First-principles data

DFT-r2SCAN gives Pb2In2O5 [P4/mmm] an atomic volume of 15.5 Å^3/atom.

GAM predicts that TiNb2CN2 [I4/mmm] has an atomic volume of 10.8 Å^3/atom.

DFT-PBEsol predicts that CaPdBi [F-43m] has an atomic volume of 25.0 Å^3/atom.

optB88-vdW gives LaNi2In [R-3m] an atomic volume of 20.1 Å^3/atom.

rVV10 predicts that ScInSb2S6 [R3m] has an atomic volume of 23.8 Å^3/atom.

PET-OMat-S (machine-learned potential) gives Rb2NaInCl4 [P2/m] an atomic volume of 33.0 Å^3/atom.

DFT-HSE06 predicts that Ba2TiMnO6 [Fm-3m] (remark: not the ground state) has an atomic volume of 12.1 Å^3/atom.

PET-OMAD-S (machine-learned potential) predicts that zincblende SrO has an atomic volume of 21.2 Å^3/atom. As measured, SrO (Fm-3m) has a volume of 17.18 Å³/atom (diffraction).

r2SCAN+D3(BJ) gives TaW5 [Cmmm] an atomic volume of 16.0 Å^3/atom.

PET-OMAD-S (machine-learned potential) gives ZnAlBiS [R3m] an atomic volume of 25.5 Å^3/atom.

MEAM (force field) gives B19 VPt [Pmma] (under uniaxial strain of +4.5% in the [001] direction) an atomic volume of 14.3 Å^3/atom. As measured, unstrained VPt (P4/mmm) has a volume of 14.08 Å³/atom (diffraction).

Stillinger-Weber (force field) predicts that wurtzite ZnSe (at 3 GPa) has an atomic volume of 21.8 Å^3/atom. When ZnSe (P63mc) at ambient pressure is measured, the volume is 22.39 Å³/atom (diffraction).

DFT-r2SCAN gives Ba3Sc4O9 [R-3] an atomic volume of 14.4 Å^3/atom.

DFT-r2SCAN predicts that RbLiWO4 [I-4] (-1.2% uniaxial strain along [001]) has an atomic volume of 18.5 Å^3/atom.

r2SCAN+D3(BJ) gives As3PTe6 [Cm] an atomic volume of 28.7 Å^3/atom.

MACE-MPA-0 (machine-learned potential) gives AlIn5SbAs5 [P1] an atomic volume of 29.9 Å^3/atom.

DFT-PBEsol gives Ca2SeS [R-3m] an atomic volume of 23.8 Å^3/atom.

DFT-HSE06 gives MgBiS2I [C2/m] an atomic volume of 25.9 Å^3/atom.

PET-MAD-S 1.6 (machine-learned potential) gives Si4GeSn3 [P2] (under uniaxial strain of +2.4% in the [001] direction) an atomic volume of 25.8 Å^3/atom.

DFT-r2SCAN gives RbKLi2Te2 [P4mm] an atomic volume of 31.4 Å^3/atom.

DFT-PBEsol gives chalcopyrite CdSnAs2 [I-42d] an atomic volume of 28.0 Å^3/atom.

rVV10 gives HfMo3Se2Te6 [P3m1] an atomic volume of 26.3 Å^3/atom.

PBEsol+SOC gives SnGe [F-43m] an atomic volume of 28.8 Å^3/atom.

TM gives Sc3PdAg2 [P4/mmm] an atomic volume of 19.0 Å^3/atom.